LDA predicts that Hf2Pt2ZnHg in C2/m has a density of states within about 0.2 eV of the Fermi level of 0.344 states/eV per atom. optB88-vdW predicts that YGeS in P4/nmm has a density of states within about 0.2 eV of the Fermi level of 0.339 states/eV per atom. SCAN+rVV10 gives rhombohedral CoRbF₆ in R3̄m a density of states within about 0.2 eV of the Fermi level of 0.843 states/eV per atom, a spin polarisation near the Fermi level of -100 % and a largest spin moment on one atom of 1.256 μB. rev-vdW-DF2 gives infinite-layer CuCaO₂ a density of states within about 0.2 eV of the Fermi level of 0.180 states/eV per atom and a mean Fermi velocity of 6.640 10⁵ m/s. r²SCAN-L gives orthorhombic MoHf₂N₃ in Immm a density of states within about 0.2 eV of the Fermi level of 0.362 states/eV per atom. HSE06 gives L21 AlNi₂Hf a density of states within about 0.2 eV of the Fermi level of 0.536 states/eV per atom and a mean Fermi velocity of 4.719 10⁵ m/s. SCAN gives cubic Ag₄PdCa in F4̄3m a density of states within about 0.2 eV of the Fermi level of 0.258 states/eV per atom. r²SCAN+SOC predicts that orthorhombic GaTaHf in Fmmm has a density of states within about 0.2 eV of the Fermi level of 0.329 states/eV per atom. HISS predicts that tetragonal Ag₅Zr in P4/mmm has a density of states within about 0.2 eV of the Fermi level of 0.453 states/eV per atom. SOGGA gives tetragonal AgPdBa₂C in P4/mmm a density of states within about 0.2 eV of the Fermi level of 0.503 states/eV per atom. AM05 predicts that B19 AuTi martensite has a density of states within about 0.2 eV of the Fermi level of 1.087 states/eV per atom, a mean Fermi velocity of 2.909 10⁵ m/s, a spin polarisation near the Fermi level of 9.17 % and a largest spin moment on one atom of 0.401 μB. In the lab, it shows an ordered moment of 0.15 μB (orthorhombic Pmma, for Ti, neutron diffraction). HSE06 predicts that orthorhombic PbSnGe₂ in Pmc2₁ (ε_biax = +1.6% in the (001) plane) has a density of states within about 0.2 eV of the Fermi level of 0.040 states/eV per atom, an energy relative to the unstrained cell of 5.345 meV/atom and a mean in-plane stress, positive in tension of 1.761 GPa. LDA gives trigonal MoNaCsCl₆ in P312 (under biaxial strain of +2.4% in the (0001) plane, other dimensions fixed) a density of states within about 0.2 eV of the Fermi level of 0.838 states/eV per atom, a spin polarisation near the Fermi level of 100 % and a largest spin moment on one atom of 1.821 μB. vdW-DF-C09 gives orthorhombic PdZrGeSi in Pmn2₁ a density of states within about 0.2 eV of the Fermi level of 0.236 states/eV per atom. r²SCAN gives hexagonal PtRhTi₂Si₂ in P6̄m2 (at the lattice parameters of Ti₂RhPtGa₂) a density of states within about 0.2 eV of the Fermi level of 0.594 states/eV per atom. LDA gives orthorhombic W₄TaHf in Cmmm a density of states within about 0.2 eV of the Fermi level of 0.594 states/eV per atom. HSE06 predicts that orthorhombic PtRhLu in Imma has a density of states within about 0.2 eV of the Fermi level of 0.705 states/eV per atom. HSE06 predicts that tetragonal MoZr₇ in P4/mmm (at the lattice parameters of Ta₇Mo) has a density of states within about 0.2 eV of the Fermi level of 1.082 states/eV per atom. rev-vdW-DF2 predicts that orthorhombic AlMo₂W in Ama2 has a density of states within about 0.2 eV of the Fermi level of 0.447 states/eV per atom. PBEsol predicts that rhombohedral AgAuMgBa in R3m has a density of states within about 0.2 eV of the Fermi level of 0.507 states/eV per atom, a mean Fermi velocity of 5.861 10⁵ m/s, a shear modulus (Hill average) of 19.89 GPa, a Young's modulus (Hill average) of 51.51 GPa, an elastic constant C11 of 83.80 GPa and an elastic constant C12 of 36.98 GPa. r²SCAN gives tetragonal VW₃ in P4/mmm (remark: doubtful) a density of states within about 0.2 eV of the Fermi level of 0.361 states/eV per atom. HSE06 predicts that orthorhombic Al₂Nb in Cmmm has a density of states within about 0.2 eV of the Fermi level of 0.285 states/eV per atom. WC gives tetragonal Sn₂CuCa₃ in P4/mmm a density of states within about 0.2 eV of the Fermi level of 0.476 states/eV per atom. PBEsol gives tetragonal RuTa₂Zr in P4mm a density of states within about 0.2 eV of the Fermi level of 0.723 states/eV per atom, a mean Fermi velocity of 5.095 10⁵ m/s, a shear modulus (Hill average) of 78.42 GPa, a Young's modulus (Hill average) of 207.6 GPa, an elastic constant C11 of 298.3 GPa and an elastic constant C12 of 181.0 GPa. HSE06 predicts that rhombohedral CrV₄ in R3̄m (strained +0.75% in shear between [112̄0] and [0001]) has a density of states within about 0.2 eV of the Fermi level of 0.916 states/eV per atom, an energy relative to the unstrained cell of 0.119 meV/atom and a shear stress of 0.423 GPa. r²SCAN+rVV10 predicts that hexagonal ReTe₂ in P6̄m2 has a density of states within about 0.2 eV of the Fermi level of 0.702 states/eV per atom. HSE06 predicts that WRu3 in I4/mmm has a density of states within about 0.2 eV of the Fermi level of 0.628 states/eV per atom, a mean Fermi velocity of 6.386 10⁵ m/s, a shear modulus (Hill average) of 198.0 GPa, a Young's modulus (Hill average) of 500.1 GPa, an elastic constant C11 of 520.4 GPa and an elastic constant C12 of 274.4 GPa. WC predicts that hexagonal IrSb in P6₃/mmc (uniaxial strain ε = +1.2% along [11̄00]) has a density of states within about 0.2 eV of the Fermi level of 0.493 states/eV per atom and a mean Fermi velocity of 7.227 10⁵ m/s. r²SCAN gives tetragonal ZnW₂Si₃ in P4mm a density of states within about 0.2 eV of the Fermi level of 0.577 states/eV per atom, a Drude plasma energy (mean over directions) of 3.735 eV, a Drude plasma energy (in the basal plane) of 3.951 eV, a Drude plasma energy (along c) of 3.258 eV, a resistivity times mean free path, ρλ (mean over directions) of 12.81 10⁻¹⁶ Ω m² and a resistivity times mean free path, ρλ (in the basal plane) of 11.58 10⁻¹⁶ Ω m². WC predicts that L21 SnRu₂Mn (remark: not the ground state) has a density of states within about 0.2 eV of the Fermi level of 0.775 states/eV per atom, a mean Fermi velocity of 2.691 10⁵ m/s, a spin polarisation near the Fermi level of 90.02 % and a largest spin moment on one atom of 3.102 μB. In the lab, SnRu2Mn (Fm-3m) shows an ordered moment of 3.4 μB (for Mn, 15 K, neutron powder diffraction). OFR2 predicts that cubic Zn₂Si in Fm3̄m (under biaxial strain of +2% in the (001) plane, other dimensions fixed) has a density of states within about 0.2 eV of the Fermi level of 0.214 states/eV per atom, a mean Fermi velocity of 9.952 10⁵ m/s, an energy relative to the unstrained cell of 5.136 meV/atom and a mean in-plane stress, positive in tension of 3.106 GPa. r²SCAN+rVV10 gives rhombohedral Ti₃C₂ in R3̄m a density of states within about 0.2 eV of the Fermi level of 0.520 states/eV per atom.